When PtTe [R-3m, no. 166] ((0001) plane strained biaxially by -1.6%) is calculated with rVV10 (remark: without LO-TO splitting), the highest zone-center phonon is 163 cm⁻¹. Experimentally, PtTe (R-3m) has a highest zone-centre phonon of 185.1 cm⁻¹ (film, Raman). We ran GGA-PBEsol on VZn3 [P63/mmc] and found that its density of states within about 0.2 eV of the Fermi level is 0.571 states/eV per atom, its shear modulus (Hill average) is 60.51 GPa, its Young's modulus (Hill average) is 156.7 GPa, its elastic constant C11 is 224.5 GPa, its elastic constant C12 is 92.80 GPa and its elastic constant C13 is 72.51 GPa. We ran LDA on COZr2 [R-3m, no. 166] and found that its lowest optical phonon at the zone centre (negative if imaginary) is 186.6 cm⁻¹. When CaAg2 [Imma] is calculated with MACE-MPA-0 (machine-learned potential), the formation energy is -0.31 eV per atom. In experiments on it, the formation enthalpy is -72.31 kJ/mol (KHg2 type, solution calorimetry). We ran r²SCAN on As2BaCu2 [P4/mmm, no. 123] (using the BaPd2As2 cell parameters) and found that its density of states within about 0.2 eV of the Fermi level is 0.345 states/eV per atom, its Drude plasma energy (mean over directions) is 4.725 eV, its Drude plasma energy (in the basal plane) is 4.035 eV, its Drude plasma energy (along c) is 5.866 eV, its resistivity times mean free path, ρλ (mean over directions) is 17.41 10⁻¹⁶ Ω m² and its resistivity times mean free path, ρλ (in the basal plane) is 20.36 10⁻¹⁶ Ω m². When PtSSe [C2/m, no. 12] ((100) plane strained biaxially by +1.2%) is calculated with optPBE-vdW, the energy relative to the unstrained cell is 3.247 meV/atom and the mean in-plane stress, positive in tension is 1.954 GPa. When Cd2Sn2AsSb3 [C2] (+1.5% uniaxial strain along [100]) is calculated with SevenNet-l3i5 (machine-learned potential), the energy relative to the unstrained cell is 0.653 meV/atom and the uniaxial stress, positive in tension is 0.408 GPa. We ran r²SCAN on ordered Sn0.9Si0.1 [I-4, no. 82] and found that its formation energy is 0.04 eV per atom. We ran r²SCAN on Al4CO4 [Cmc2_1, no. 36] ((001) plane strained biaxially by +1%) and found that its volume is 12.5 Å³ per atom. Experimentally, unstrained Al4CO4 (Cmc21) has a volume of 12.46 Å³/atom (diffraction). We ran r2SCAN+D3(BJ)+SOC on RuTi3 [Immm, no. 71] and found that its formation energy is -0.45 eV per atom. When Au6Hg2Pt3Zn [Cmm2, no. 35] ((100) plane strained biaxially by -2%) is calculated with r²SCAN (remark: doubtful), the energy relative to the unstrained cell is 4.771 meV/atom. We ran r²SCAN on TiCr2 [Fd-3m] (+1.5% biaxial strain in the (001) plane) and found that its lowest optical phonon at the zone centre (negative if imaginary) is 227.6 cm⁻¹. We ran HSE06 on CaNiGe [P4/nmm] and found that its calculated band gap is 0.00 eV. When zinc blende SeZn (+3% uniaxial strain parallel to [111]) is calculated with GGA-PBEsol, the volume is 22.8 Å³ per atom. When unstrained SeZn (F-43m) is measured, the volume is 22.76 Å³/atom (diffraction). When chalcopyrite MgP2Si [I-42d, no. 122] is calculated with PET-MAD-S 1.6 (machine-learned potential), the volume is 21.0 Å³ per atom. In the lab, MgP2Si (I-42d) shows a volume of 20.65 Å³/atom (diffraction). When Ti2Pt2GeSn [R3m] is calculated with rev-vdW-DF2, the calculated smallest direct gap is 1.115 eV. We ran HSE06 on CoRhTa [C2/m, no. 12] ((001) plane strained biaxially by -1%) and found that its density of states within about 0.2 eV of the Fermi level is 0.404 states/eV per atom, its energy relative to the unstrained cell is 4.240 meV/atom and its mean in-plane stress, positive in tension is -5.003 GPa. When ordered Ta0.5Nb1.5Mn [Fmm2, no. 42] is calculated with MACE-MPA-0 (machine-learned potential), the shear modulus (Hill average) is 46.20 GPa, the Young's modulus (Hill average) is 128.3 GPa, the highest zone-centre vibration of the computed cell is 254.1 cm⁻¹, the energy of mixing from Nb2Mn and Ta2Mn in the I4/mcm structure is 2.727 meV/atom, the Poisson's ratio (Hill average) is 0.388 and the longitudinal speed of sound in a polycrystal is 5.104 km/s. When CaGaAlS4 [P4/nbm] (on the lattice of SrGaAlS4) is calculated with HSE06, the calculated band gap is 3.62 eV. When AlZr2Ti [P4/mmm] is calculated with r²SCAN, the density is 5.361 g/cm³, the mean distance to the nearest neighbour is 3.015 Å, the lattice constant a is 3.077 Å, the lattice constant c is 8.419 Å and the mean distance from the Al site to its 12 nearest neighbours is 3.027 Å. We ran GGA-PBEsol on AgCsF6Hf [P312, no. 149] and found that its shear modulus (Hill average) is 5.68 GPa, its Young's modulus (Hill average) is 15.59 GPa, its elastic constant C11 is 35.48 GPa, its elastic constant C12 is 27.01 GPa and its elastic constant C13 is 14.06 GPa. We ran GGA-PBEsol on GaMnNiRu [I-4m2, no. 119] and found that its magnetic moment is 0.99 μB per atom. We ran r2SCAN+rVV10 on Se2Zr [R-3m, no. 166] and found that its calculated smallest direct gap is 1.377 eV. Experimentally, Se2Zr (P-3m1) has a smallest direct gap of 1.61 eV. We ran PET-OMat-S (machine-learned potential) on AgPtSc2 [P4/mmm, no. 123] and found that its shear modulus (Hill average) is 35.20 GPa, its Young's modulus (Hill average) is 94.27 GPa, its elastic constant C11 is 134.8 GPa, its elastic constant C12 is 83.52 GPa, its elastic constant C13 is 78.64 GPa and its elastic constant C33 is 128.0 GPa.